## tantalum pentoxide (space group Pmm2, #25), -3.6% uniaxial strain along [010]
PET-OMat-S (machine-learned potential) results
mean atomic volume: 12.5 Å³/atom
observed: unstrained Ta2O5 (Pmmm): volume 12.73 Å³/atom (diffraction)

## CHf₆O (space group P312, #149)
MACE-MPA-0 (machine-learned potential) results
mean atomic volume: 17.7 Å³/atom

## AsIn₆P₅ (space group C222, #21)
DFT (PBE) results
mean atomic volume: 26.9 Å³/atom

## ordered Ta₀.₅Nb₀.₅VSi₂ (space group Pmmm, #47)
PET-OMat-S (machine-learned potential) results
mean atomic volume: 14.5 Å³/atom

## ordered Ba₀.₅Sr₀.₅ZrO₃ (space group P4/mmm, #123), at 12 GPa
DFT (LDA) results
mean atomic volume: 13.3 Å³/atom

## BAlAsBi (space group P3m1)
DFT (LDA) results
mean atomic volume: 19.7 Å³/atom

## SeTeV (space group P3̄m1, #164), P-3m1 order with 10% unlike pairs
PBE+D3(BJ) results
mean atomic volume: 21.7 Å³/atom

## BCGa (space group P6̄m2, #187)
DFT (r2SCAN) results
mean atomic volume: 10.8 Å³/atom

## BiPb (space group P6̄m2, #187)
DFT (PBEsol) results
mean atomic volume: 30.1 Å³/atom

## rutile tin dioxide
revPBE results
mean atomic volume: 12.7 Å³/atom
observed: volume 11.97 Å³/atom (diffraction)

## MgPbO2 (space group P4/nmm), +0.8% uniaxial strain along [001]
DFT (LDA) results
mean atomic volume: 17.4 Å³/atom

## CaF2-type nickel disilicide, at 16 GPa
DFT (PBE) results
mean atomic volume: 12.3 Å³/atom
observed: NiSi2 (Fm-3m) at ambient pressure: volume 13.17 Å³/atom (diffraction)

## ordered In₀.₁₂₅Ga₀.₆₂₅Al₀.₂₅Sb (space group Cm, #8)
PET-OMat-S+D3(BJ) (machine-learned potential) results
mean atomic volume: 29.7 Å³/atom

## Cr2ZrTiN4 (space group Pmm2), +1.5% uniaxial strain along [010]
MACE-MPA-0 (machine-learned potential) results
mean atomic volume: 9.8 Å³/atom

## CHfMoN (space group R3m, #160)
SevenNet-l3i5 (machine-learned potential) results
mean atomic volume: 11.2 Å³/atom

## In5P2As2Sb (space group Imm2)
PET-MAD-S 1.6 (machine-learned potential) results
mean atomic volume: 28.5 Å³/atom

## B₂TaW (space group R3̄m, #166)
DFT (PBE) results
mean atomic volume: 11.6 Å³/atom

## ordered Ge₀.₂₅Si₀.₇₅O₂ (space group P4̄, #81), +1% biaxial strain in the (001) plane
PET-MAD-S 1.6 (machine-learned potential) results
mean atomic volume: 15.4 Å³/atom

## NbSSe₃W (space group P3m1, #156)
PBE+D3(BJ) results
mean atomic volume: 19.8 Å³/atom

## CGe₇ (space group P4̄3m, #215)
GFN1-xTB (tight binding) results
mean atomic volume: 21.3 Å³/atom

## demicheleite-(Cl) (BiSCl) (space group Pnma), at 6 GPa
r2SCAN+D3(BJ) results
mean atomic volume: 22.4 Å³/atom
observed: BiSCl (Pnma) at ambient pressure: volume 25.79 Å³/atom (diffraction)

## titanium dioxide (space group P6₂22, #180), -3% biaxial strain in the (11-20) plane
GFN1-xTB (tight binding) results
mean atomic volume: 16.6 Å³/atom
observed: unstrained TiO2 (P42/mnm): volume 10.41 Å³/atom (diffraction)

## ordered ZnS₀.₅Se₀.₅ (space group P4̄m2, #115), +1.5% biaxial strain in the (001) plane
Stillinger-Weber (force field) results
mean atomic volume: 21.8 Å³/atom

## Be₃HgMgS₅ (space group R3m, #160)
DFT (PBEsol) results
mean atomic volume: 17.7 Å³/atom

## GeSi₁₁ (space group C2, #5)
DFT (r2SCAN) results
mean atomic volume: 20.3 Å³/atom

## Ag4Cu3In3 (space group Amm2)
DFT (PBEsol) results
mean atomic volume: 17.1 Å³/atom

## CaO₈PbPt₆ (space group Pm3̄, #200)
DFT (PBEsol) results
mean atomic volume: 12.3 Å³/atom

## ordered Ga₀.₇₅Al₀.₂₅N (space group Pm, #6), +2.4% uniaxial strain along [010]
DFT (PBEsol) results
mean atomic volume: 11.3 Å³/atom

## Pb3ZrHf2O9 (space group Amm2)
DFT (PBE) results
mean atomic volume: 14.7 Å³/atom

## Ag₅CuSn₂ (space group Pm, #6), -1% uniaxial strain along [001]
DFT (PBEsol) results
mean atomic volume: 17.4 Å³/atom

## Co₃Fe₄Pt (space group P4/mmm, #123)
EAM (force field) results
remark: doubtful: it relaxed to a cell whose proportions differ from the given one's by over 8%
mean atomic volume: 11.5 Å³/atom

## Cd2Zn2Se2TeS (space group P3m1)
DFT (r2SCAN) results
mean atomic volume: 26.3 Å³/atom